Computed values

## K3TaO8 (I-42m), +1.5% biaxial strain in the (001) plane, other dimensions held
DFT-LDA results
computed E_g (direct): 3.197 eV

## Sc3BN4 (Pm)
RPBE results
computed E_g (direct): 0.972 eV

## SnZnO2 (P4mm)
DFT (PBE) results
computed E_g (direct): 1.784 eV

## TiZrCaBaO6 (F-43m), fixed BaPbZrTiO6 cell
PBE+U results
computed E_g (direct): 2.540 eV

## AlB7N8 (Cm), +3% biaxial strain in the (001) plane
GFN1-xTB (tight binding) results
computed E_g (direct): 4.082 eV

## tetragonal TiBaO3, -1% [001] uniaxial strain
GW (G₀W₀@PBEsol) results
computed E_g (direct): 3.708 eV
observed: unstrained TiBaO3 (tetragonal, P4mm): smallest direct gap 3.13 eV (single crystal, 298 K, from k^2 extrapolation, optical absorption edge)

## Mg5PbSeTe5 (P3m1)
HSE06@PBE results
computed E_g (direct): 2.339 eV

## Ge3Si7 (R3m), +3% biaxial strain in the (0001) plane
RPBE results
computed E_g (direct): 0.489 eV

## TaAlO4 (P-4m2), 3 GPa
DFT (PBE) results
computed E_g (direct): 3.042 eV

## Zn3MgO4 (Pm), shear strain of +3% between the [100] and [001] directions
HSE06@PBE results
computed E_g (direct): 2.996 eV
observed: Mg0.25Zn0.75O (alloy, wurtzite, P63mc): band gap 3.8 eV (film, 300 K, optical absorption)

## TlPO3 (P-421c), ε = +1% along [001], all other strain components zero
DFT (PBEsol) results
computed E_g (direct): 3.398 eV

## AlIn2P2As (P3m1)
r2SCAN meta-GGA results
computed E_g (direct): 1.152 eV

## NbTaO5 (Pmm2)
r2SCAN meta-GGA results
computed E_g (direct): 2.956 eV

## TiSiN2O (Cc), -1% [001] uniaxial strain
r2SCAN meta-GGA results
computed E_g (direct): 2.858 eV

## AlScSi2O7 (C2), (100) plane strained biaxially by -1.5%
HSE06 hybrid DFT results
computed E_g (direct): 6.549 eV

## BiAgO2 (Pmc21), +2% biaxial (001) strain at constant perpendicular cell length
DFT (PBE) results
computed E_g (direct): 0.957 eV